Simulation summary

zinc orthostannate (Cmmm); HSE06; computed minimum direct band gap: 2.589 eV
K2Pd3Te4 (Fmmm), (001) surface, 20.2 Å film; HSE06; computed minimum direct band gap: 1.137 eV
KTlCl2 (Fm-3m), (110) surface, 8.0 Å film; TASK; computed minimum direct band gap: 5.434 eV
GaAlSeS (P3m1); HSE06+D3; computed minimum direct band gap: 2.825 eV; hole conductivity effective mass (directional harmonic mean): 0.569 m0
InAl2P2As (P63mc), (10-10) facet, 3.5 Å thick layer; HISS; computed minimum direct band gap: 3.011 eV
CuGa2AsTe2 (I-4m2), (100) surface, 4.2 Å film; HSE06; computed minimum direct band gap: 1.060 eV
K2UO4 (I4/mmm), (001) surface, 13.2 Å film; HSE06; computed minimum direct band gap: 4.153 eV
magnesium cadmium zinc sulfide MgCd2Zn2S5 (Cm); GAM; computed minimum direct band gap: 2.225 eV
zirconium dioxide (C2/m), (110) facet, 9.0 Å thick layer; HISS+SOC; computed minimum direct band gap: 6.830 eV; vs measured: bulk ZrO2 (monoclinic, P21/c): smallest direct gap 5.3 eV (electron energy loss spectroscopy)
lithium calcium gallium nitride LiCaGaN2 (P21/c), (010) facet, 3.4 Å thick layer; r2SCAN; computed minimum direct band gap: 1.899 eV
magnesium beryllium zinc telluride MgBeZnTe3 (P3m1), (11-20) facet, 4.2 Å thick layer; HSE06; computed minimum direct band gap: 3.025 eV
In3Al2P2As3 (Imm2), (100) facet, 6.2 Å thick layer; HSE06; computed minimum direct band gap: 1.343 eV
strontium magnesium phosphide SrMg5P4 (P-3m1), (11-20) facet, 8.4 Å thick layer; r2SCAN+D3(BJ)-ATM; computed minimum direct band gap: 1.813 eV
sodium magnesium indium selenide NaMg2InSe4 (I-42m), (100) facet, 15.6 Å thick layer; HISS; computed minimum direct band gap: 2.461 eV
scandium bismuth selenide ScBi3Se6 (P21/m), (010) facet, 6.0 Å thick layer; HSE06; computed minimum direct band gap: 1.474 eV
cesium platinum hydride Cs2PtH4 (P42/mnm), (100) facet, 9.1 Å thick layer; HSE06; computed minimum direct band gap: 3.945 eV
AlSiCN (P3m1); HSE06; computed minimum direct band gap: 5.397 eV
HfSi2C3 (Imm2), (100) facet, 9.6 Å thick layer; HISS; computed minimum direct band gap: 2.114 eV
potassium silver gold telluride K2AgAuTe2 (P-6m2), (11-20) facet, 7.0 Å thick layer; PBEsol; computed minimum direct band gap: 1.423 eV
barium yttrium copper selenide BaYCuSe3 (P21/m), (010) facet, 8.2 Å thick layer; HISS; computed minimum direct band gap: 2.952 eV
MgBiS2Br (C2/m), (100) facet, 6.3 Å thick layer; HISS; computed minimum direct band gap: 2.432 eV
CaTaNO2 (I4/mcm); HSEsol; computed minimum direct band gap: 2.382 eV; hole conductivity effective mass (directional harmonic mean): 0.391 m0; vs measured: CaTaNO2 (perovskite, Pnma): optical gap 2.4 eV (powder, 298 K, diffuse reflectance onset)
NaN3 (R-3m); HSE03; computed minimum direct band gap: 5.678 eV
barium lead fluoride Ba2PbF6 (Immm), (001) facet, 6.4 Å thick layer; vdW-DF (remark: doubtful); computed minimum direct band gap: 5.077 eV
BaMgBiF (P4/nmm); HSE06; computed minimum direct band gap: 1.503 eV; hole conductivity effective mass (directional harmonic mean): 0.378 m0; vs measured: band gap 0.9 eV (LaOAgS-type (1111) tetragonal, powder, diffuse reflectance)
silver cadmium gallium selenide AgCd2GaSe4 (I-42m), (100) facet, 9.0 Å thick layer; HISS; computed minimum direct band gap: 2.385 eV; vs measured: bulk AgCd2GaSe4 (Pmn21): band gap 1.7 eV (293 K, optical absorption edge)
ordered MgS0.5Se0.5 (I-42d), (110) facet, 10.2 Å thick layer; PBEsol+D3(BJ); computed minimum direct band gap: 2.978 eV
CaMgP2Se6 (R3), 2D slab, N = 4 layers; MGGAC; computed minimum direct band gap: 3.025 eV
Mg3S2Se (Immm), (100) facet, 3.7 Å thick layer; HSE12s; computed minimum direct band gap: 3.016 eV
HfZr2SiC4 (P3m1); vdW-DF2; computed minimum direct band gap: 1.011 eV
InGa2N2As (P3m1), (11-20) facet, 3.6 Å thick layer; HSE06; computed minimum direct band gap: 2.870 eV
sodium palladium hydride Na2PdH6 (Fm-3m), (111) facet, 12.5 Å thick layer; r2SCAN-L; computed minimum direct band gap: 3.423 eV